Calculated properties

Task: estimate the DD-PBE0 result for Cs2YScO4 (cesium yttrium scandium oxide) (P-3m1).
Answer: theoretical E_gap 4.5 eV

Task: estimate the HSE12 result for Ru7Co (Fm-3m) (-1.6% biaxial strain in the (001) plane).
Answer: theoretical E_gap 0.0 eV

Task: estimate the DFT (PBEsol) result for Sr2RhCdN (strontium rhodium cadmium nitride) (P4/mmm) ([001] axis strained uniaxially by -2%).
Answer: theoretical E_gap 0.0 eV

Q: What does HSEsol give for ScFe2AlO6 (P4/mmm)?
A: The theoretical E_gap is 0.0 eV.

Task: estimate the hybrid DFT (HSE06) result for Rb2MgMnF6 (P4/mmm) (+1.5% biaxial strain in the (001) plane) (remark: not the ground state).
Answer: theoretical E_gap 5.1 eV

Q: What does LDA (VWN) give for HfRh5 (Cmmm)?
A: The theoretical E_gap is 0.0 eV.

Task: estimate the r2SCAN50 result for Ca4N2Se (Cmcm).
Answer: theoretical E_gap 4.1 eV

In the lab, unstrained AgGaS2 (phase not stated) shows a band gap of 2.7 eV (direct).
Q: What does GW (G₀W₀@r2SCAN) give for AgGaS2 (silver gallium sulfide) (R-3m) (+2.25% [11-20]/[1-100] shear strain)?
A: The theoretical E_gap is 1.8 eV.

Task: estimate the OFR2 result for Ba2HfSe4 (barium hafnium selenide) (P2_1/m) (+3.38% [100]/[010] shear strain).
Answer: theoretical E_gap 2.3 eV

Task: estimate the evGW@r2SCAN result for In2Ga2B4AsP7 (P1) (P1 chemical order, 26% hetero-pairs) (remark: doubtful: a label or description may not fit the structure that was computed).
Answer: theoretical E_gap 1.0 eV

Task: estimate the HSE12 result for Ti2ZrMoS8 (titanium zirconium molybdenum sulfide) (P2/m) (uniaxial ε_[100] = -2.25%, ε_⊥ = 0).
Answer: theoretical E_gap 0.0 eV

Q: What does BEEF-vdW give for intermetallic Ni3Cu7 (C2/m) (+3% (010) biaxial strain, out-of-plane dimension fixed)?
A: The theoretical E_gap is 0.0 eV.

Experiment gives Co2O3 (phase not stated) a band gap of 1.8 eV (approximate value).
Task: estimate the DFT-LDA result for Co2O3 (cobalt oxide) (Cmcm) (remark: not the ground state).
Answer: theoretical E_gap 0.0 eV

Q: What does optB86b-vdW give for PbTi2SiO6 (Fm-3m) (at 8 GPa)?
A: The theoretical E_gap is 1.6 eV.

Q: What does LDA+U give for Pb2TiO4 (lead titanium oxide) (I4/mmm) (external pressure of 9 GPa)?
A: The theoretical E_gap is 1.5 eV.

Q: What does hybrid DFT (HSE06) give for Li2Ta2Se3S (P3m1)?
A: The theoretical E_gap is 1.1 eV.

Q: What does WC give for SrMgSn2Se4 (strontium magnesium tin selenide) (Cmmm) ((100)-plane biaxial strain: +1.5%)?
A: The theoretical E_gap is 0.0 eV.

Experiment gives unstrained NbN (Fm-3m) a band gap of 0 eV (a metal, no gap).
Task: estimate the HISS+SOC result for anti-NiAs-type NbN ([11-20] axis strained uniaxially by +1.5%).
Answer: theoretical E_gap 0.0 eV

Q: What does hybrid DFT (HSE06) give for LuCoGaO4 (Cm)?
A: The theoretical E_gap is 3.0 eV.

Q: What does hybrid DFT (HSE06) give for Mn7PdN2 (manganese palladium nitride) (P4/mmm) (remark: not the ground state; doubtful)?
A: The theoretical E_gap is 0.0 eV.

Task: estimate the hybrid DFT (HSE06) result for Nb3P2 (niobium phosphide) (P4/mbm).
Answer: theoretical E_gap 0.0 eV

Task: estimate the DFT-LDA result for intermetallic Ti3Mo5 (P4/mmm) ((110)-plane biaxial strain: -2.4%).
Answer: theoretical E_gap 0.0 eV

Q: What does DD-RSH-CAM give for BaSrCa4P2As2 (I4mm) (constrained to the BaSrCa4P2Sb2 lattice)?
A: The theoretical E_gap is 1.9 eV.

Task: estimate the rev-vdW-DF2 result for HfZrTiTe6 (hafnium zirconium titanium telluride) (Cm).
Answer: theoretical E_gap 0.0 eV